First-principles data

- YHBr₂ in P6₃/mmc, No. 194: r2SCAN+D3(BJ) mean atomic volume 22.1 A^3/atom
- ZnMgS₂ in Pmc2₁, No. 26: r²SCAN mean atomic volume 21.1 A^3/atom
- Sc₂SiGeS₆ in R3, No. 146: optPBE-vdW mean atomic volume 22.3 A^3/atom
- ZrWGe in P-62m: r²SCAN mean atomic volume 17.4 A^3/atom
- InS in R3m, -1.2% biaxial strain in the (0001) plane: r2SCAN+D3(BJ) mean atomic volume 26.0 A^3/atom; vs measured: unstrained InS (Pnnm): volume 23.29 Å³/atom (diffraction)
- AgV in P4/nmm, No. 129: DFT-LDA mean atomic volume 14.4 A^3/atom
- Al₄Ga₂NiY in P4/mmm, No. 123: DFT-LDA mean atomic volume 16.6 A^3/atom
- GaIn₃Sc₃N₇ in R3m, No. 160: GGA-PBEsol mean atomic volume 11.5 A^3/atom